Calculated properties

At the DFT (r2SCAN) level, beta-CuI (P6_3mc) shows an average volume per atom of 27.3 Å³/atom. Measurements on it find a volume of 28.51 Å³/atom (diffraction).
According to DFT-PBEsol, orthorhombic Mn2O5Sr2 (Pbam) (+1.5% biaxial strain in the (010) plane) (remark: not the ground state) has an average volume per atom of 12.7 Å³/atom. Measurements on unstrained Mn2O5Sr2 (Pbam) find a volume of 12.58 Å³/atom (diffraction).
At the PET-MAD-S 1.6 (machine-learned potential) level, orthorhombic Br2Cl3Cs2IPb2 (Pmm2) shows an average volume per atom of 40.6 Å³/atom.
According to DFT-PBE, SnZrSiO6 (P2) has an average volume per atom of 20.7 Å³/atom.
At the DFT-PBE level, TaCr2 (P63/mmc) shows an average volume per atom of 13.9 Å³/atom. Measurements on it find a volume of 14.11 Å³/atom (diffraction).
According to PBE+D3(BJ), hexagonal SSeW (P-6m2) has an average volume per atom of 18.6 Å³/atom.
According to SevenNet-0 (machine-learned potential), orthorhombic Co5FeMnPt (Pmmm) has an average volume per atom of 11.6 Å³/atom.
According to PET-OMAD-S (machine-learned potential), trigonal Cd3S2Se (P3m1) has an average volume per atom of 25.8 Å³/atom.